Q: What does DFT-LDA give for BaInPdSn2 (#107)?
A: The average DOS within approximately ±0.2 eV of the Fermi level is 0.380 states/eV per atom.

Q: What does DFT (PBEsol) give for P substituting for O (site 2 of 2) in PdSO4 (C2/c) (1 in 32)?
A: The substitutional energy is 2.9 eV.

Task: estimate the SevenNet-0 (machine-learned potential) result for a neutral O vacancy (site 2 of 2) in MgZnO2 (Pmc21) (32-atom cell, from the pure elements).
Answer: formation enthalpy 5.5 eV

In experiments on Mg2VO4 (Fd-3m), a = 8.403 Å (spinel) and the density is 3.66 g/cm³ (spinel, X-ray density).
Q: What does r2SCAN meta-GGA give for Mg2VO4 (Fd-3m)?
A: The unit-cell edge length a is 8.322 Å, the crystallographic density Dx is 3.770 g/cm³, the mean nearest-neighbour distance is 1.891 Å and the average distance from Mg to its 6 nearest neighbors is 2.071 Å.

Q: What does DFT (PBEsol) give for Ga at the Pt position (next to 1 Au and 11 Pt) in AuPt8 (#139) (substitution level 1/24)?
A: The substitutional energy is -1.7 eV.

Task: estimate the HSE06 hybrid DFT result for a neutral S monovacancy (next to 6 Ba) in Ba3S4Sn (#25) (32-atom supercell) (remark: doubtful: the moment doesn't fit the electron count, so bands are partly filled on this k-mesh).
Answer: computed widest DOS gap near the Fermi level EF 0.685 eV, computed energy separation between the highest filled and lowest empty states 0.000 eV, total spin magnetic moment of the cell 1.499 Bohr magnetons and max. atomic spin moment ms 0.060 Bohr magnetons

Q: What does r2SCAN meta-GGA give for Pt at the Fe position in α-bismuth iron oxide (substitution level 1/8)?
A: The unit-cell edge length a is 5.596 Å, the lattice constant c is 13.88 Å, the average bond length at the dopant site (6 nearest neighbors) is 2.057 Å and the change in average atomic volume is 0.725 %.

Task: estimate the MACE-MPA-0 (machine-learned potential) result for the (11-20) surface of B5P2AsSb2 (R3m) (6.9 Å film).
Answer: surface energy σ 0.7 J/m2

Task: estimate the mTASK result for Cr at the Y position in wakefieldite (yttrium vanadate) (substitution level 1/8).
Answer: total spin magnetic moment of the cell 3 Bohr magnetons and max. atomic spin moment ms 3.134 Bohr magnetons

Q: What does DFT-LDA give for In at the Sn position (site 2 of 2) in ordered Sn0.25Si0.25Ge0.5 (#26) (substitution level 1/8) (remark: doubtful: it includes the strain energy of another functional's geometry)?
A: The substitutional energy is 0.3 eV.

Task: estimate the r2SCAN meta-GGA result for the Al4CoRu3(100) surface (#139) (6.2 Å thin film).
Answer: surface energy σ 2.4 J/m2

Task: estimate the DFT (PBEsol) result for the ordered Ga0.4Al0.6As0.2Sb0.8(010) surface (#8) (6.4 Å thin film).
Answer: surface energy σ 0.6 J/m2

Experiment gives BiSeI (Pnma) an electron affinity of 4.1 eV (film, UPS ionisation energy minus the measured optical gap).
Task: estimate the DFT (PBEsol) result for the (010) surface of BiSeI (Pnma) (8.5 Å film).
Answer: electron affinity χ 4.2 eV

Task: estimate the HSE06 hybrid DFT result for AuPt5 (#123).
Answer: average DOS within approximately ±0.4 eV of the Fermi level 0.931 states/eV per atom

Q: What does r2SCAN meta-GGA give for a neutral O monovacancy (site 3 of 4) in AlLaO6Ti2 (#26) (40-atom supercell)?
A: The maximum atomic displacement in the host lattice is 0.086 Å.

Q: What does r2SCAN meta-GGA give for ordered MgGa0.5In1.5O4 (#160)?
A: The strong-absorption onset (α = 10 μm⁻¹) is 3.896 eV, the reflectivity at 589 nm is 11.04 %, the index of refraction n for 589 nm light is 1.995, the Im(ñ) at 589 nm is 0.001, the index of refraction n for 193 nm light is 2.106 and the Im(ñ) at 193 nm is 0.538.